Calculated properties

CdO7Zn6 (space group R3, no. 146) / HSE06 / volume: 12.5 Å³ per atom
AgRa6S5 (space group P-3m1, no. 164) / r2SCAN+rVV10 / volume: 36.8 Å³ per atom
Al2GeMgTe3Zn (space group P21, no. 4) / HSE06 / volume: 29.0 Å³ per atom
Li2PtSb (space group F-43m, no. 216) / r2SCAN+rVV10 / volume: 15.5 Å³ per atom
CaF6Ge (space group R-3, no. 148) / r2SCAN / volume: 14.2 Å³ per atom
As5Ga2Os3 (space group I4/mmm, no. 139) / r2SCAN / volume: 16.5 Å³ per atom
Ba2La3Pt3 (space group P63/mcm, no. 193) / r2SCAN+rVV10 / volume: 29.4 Å³ per atom
BiCs5HfO3 (space group P21/m, no. 11) / r2SCAN+rVV10 / volume: 31.9 Å³ per atom
Os3IrGaSi3 (space group R3) / r2SCAN+rVV10 / volume: 13.6 Å³ per atom
ilmenite CdO3Ti / r2SCAN+U+rVV10 / volume: 11.7 Å³ per atom [experimental value: volume 11.85 Å³/atom (diffraction)]
RbHf2Zr2N5 (space group R3m) / r2SCAN / volume: 13.5 Å³ per atom
ordered LiSrSb0.75As0.25 (space group Pm, no. 6) / r2SCAN / volume: 26.5 Å³ per atom
Cs2SSe4Zn2Zr (space group C2/m, no. 12) / r2SCAN / volume: 29.2 Å³ per atom
ordered Rb0.5K0.5CuTe (space group P-3m1, no. 164) / r2SCAN / volume: 29.8 Å³ per atom
Mo3Pd2 (space group I4/mmm, no. 139) / r2SCAN / volume: 15.3 Å³ per atom
Cd2Cu3Si (space group P4132, no. 213) / r2SCAN / volume: 14.5 Å³ per atom